First-principles data

Ge1 Hf1 O4 (space group Cmmm, #65); revPBE; calculated band-gap energy 1.85 eV
orthorhombic GeS, nanosheet, 2 layers; rev-vdW-DF2; electron affinity (EA) 3.70 eV; vs measured: GeS (Pnma): electron affinity = 4.11 eV (photoemission ionisation energy minus band gap)
C3 Nb2 Ta1 (space group I4/mmm, #139), neutral C_{Nb}, 30-atom cell; r2SCAN; average outward movement of the atoms coordinating the defect site 0.035 Å; maximum atomic displacement in the host lattice 0.125 Å
Pd1 Se2 (001) (space group Pa3̄, #205), 9.4 Å film; PET-MAD-S 1.6 (machine-learned potential); specific surface energy 0.26 J/m²
arsenopyrite (FeAsS), (100)-oriented surface, 10.4 Å film; PBE (remark: doubtful: the gap is so narrow that the bands may be crossed or inverted); calculated band-gap energy 0.12 eV; vs measured: bulk FeAsS (P21/c): band gap = 0.78 eV
Pd1 Rh1 (space group P6̄m2, #187); PBE; V/N 14.8 A^3/atom
Al7 As4 Ga1 Sb4 (space group P1, #1), neutral V_{As} (site 2 of 4), 32-atom cell; PBEsol (remark: doubtful: it relaxed to a cell whose proportions differ from the given one's by over 8%); calculated highest occupied to lowest unoccupied eigenvalue gap 0.000 eV
K3 S4 Sb1 (space group I4̄3m, #217); PBEsol; unit-cell edge length a 7.670 Å; density 2.703 g cm⁻³; mean NN distance 2.654 Å; min. internuclear distance 2.365 Å